| Formula | Space group | Case | Functional | Remark | Theoretical band gap [eV] | lab value |
|---|---|---|---|---|---|---|
| Ba<sub>3</sub>HfO<sub>9</sub>Ti<sub>2</sub> | No. 164 | - | mBJ | - | 3.11 | - |
| Sr3ZrTi2O9 | P-3m1 | +1.5% shear strain between [11-20] and [0001] | DFT-HSE06 | - | 3.71 | - |
| Au<sub>2</sub>BiS<sub>4</sub>Sb | No. 9 | - | DFT-r2SCAN | doubtful: the k-points may have missed a band edge, or a crossing of bands | 1.52 | - |
| Bi<sub>2</sub>S<sub>3</sub>Sb<sub>2</sub>Se<sub>3</sub> | No. 160 | at 2 gigapascals | HSE03 | - | 0.44 | - |
| GeO<sub>6</sub>Si<sub>2</sub> | No. 21 | biaxial ε<sub>∥</sub> = +3%, (100) plane | PBE0@PBE | - | 6.75 | - |
| Cd<sub>2</sub>HgSTe<sub>2</sub> | No. 44 | uniaxially strained by +1.6% along [001] | DFT-HSE06 | - | 0.61 | - |
| rock-salt strontium selenide | No. 225 | - | r2SCAN+D3(BJ) | - | 2.62 | band gap 3.81 eV (single crystal, optical spectra) |
| HfGeO<sub>4</sub> (hafnium germanate) | No. 113 | - | DFT-PBEsol | - | 2.51 | - |
| Bi<sub>2</sub>SeTe<sub>2</sub> | - | freestanding sheet, isotropic in-plane strain of -0.8% | DFT-PBEsol | doubtful: the k-points may have missed a band edge, or a crossing of bands | 0.88 | - |
| tetragonal BiOBr | P4/nmm | - | GW (G0W0 from PBE) | - | 3.07 | band gap 2.63 eV (undoped, solvothermal microspheres) |
| Sr2TiNbO6 | I4/m | +1% uniaxial strain along [100] | PW91 | - | 0.00 | - |
| GeO<sub>2</sub>Pb | No. 99 | at 3 gigapascals | DFT-PBEsol | - | 0.58 | - |
| CdMgSe<sub>2</sub> | No. 122 | - | DFT-HSE06 | - | 2.59 | - |
| Al<sub>2</sub>As<sub>3</sub>Bi<sub>2</sub>Br<sub>3</sub> | - | freestanding sheet | DFT-HSE06 | - | 1.55 | - |
| rhombohedral bismuth | No. 166 | at 1.5 gigapascals | r2SCAN+rVV10 | - | 0.00 | Bi (R-3m) at ambient pressure: smallest direct gap 0.01 eV (0 K, L-point gap of a semimetal, indirect band overlap) |
| berndtite (tin disulfide) | No. 164 | uniaxially strained by -3% along [11-20] | GW (G0W0 from PBE) | - | 1.92 | unstrained SnS2 (P-3m1): band gap 2.17 eV |
| InB2N3 | Cm | - | PBE0@PBE | - | 4.25 | - |
| InSbTe<sub>3</sub> | No. 160 | - | PBE+D3 | - | 0.00 | - |
| LaYO<sub>3</sub> (lanthanum yttrium oxide) | No. 156 | - | PW91 | - | 4.03 | - |
| MgO (magnesium oxide) | No. 225 | - | GW (G0W0 from PBE) | - | 7.17 | band gap 7.8 eV (direct) |
| NbO<sub>6</sub>Pb<sub>2</sub>Sc | No. 38 | - | HSEsol | - | 3.81 | NbO6Pb2Sc (alloy, Pm-3m): band gap 3.2 eV (optical absorption edge) |
| wurtzite BP | P63mc | -1% biaxial strain in the (0001) plane | PBE0 | - | 2.35 | unstrained BP (adamantine, F-43m): band gap 2.0 eV (300 K) |
| AgInNb<sub>2</sub>O<sub>7</sub> | No. 119 | at 2.5 gigapascals | DFT (LDA) | - | 0.00 | - |
| W3N8 | Cmmm | +0.5% biaxial strain in the (100) plane | SCAN | - | 0.00 | - |
| AuInNiZr<sub>2</sub> | No. 65 | under +3.6% shear between [001] and [010] | revPBE | - | 0.00 | - |
| Mg2SSe | R-3m | - | DFT-PBEsol | - | 1.86 | - |
| AgLuO<sub>12</sub>V<sub>4</sub> | No. 2 | - | PBE0 | - | 3.44 | - |
| trechmannite (AgAsS<sub>2</sub>) | - | - | HSE06@PBE | - | 1.92 | AgAsS2 (phase not stated): band gap 2.11 eV (295 K, indirect, polarization parallel to crystal axis, indirect absorption edge) |
| InNi<sub>3</sub>Pd<sub>3</sub>Sn | No. 25 | - | DFT-PBEsol | - | 0.00 | - |
| HfZrO<sub>4</sub> (HZO) | No. 7 | - | DFT-PBE | - | 3.79 | - |
| alpha-Si3N4 | P31c | - | DFT-HSE06 | - | 6.13 | optical gap 5.6 eV (powder, diffuse reflectance edge) |
| MoSSe<sub>4</sub>Te<sub>3</sub>W<sub>3</sub> | No. 6 | under +2.25% shear between [100] and [010] | PBE+D3(BJ) | - | 0.65 | - |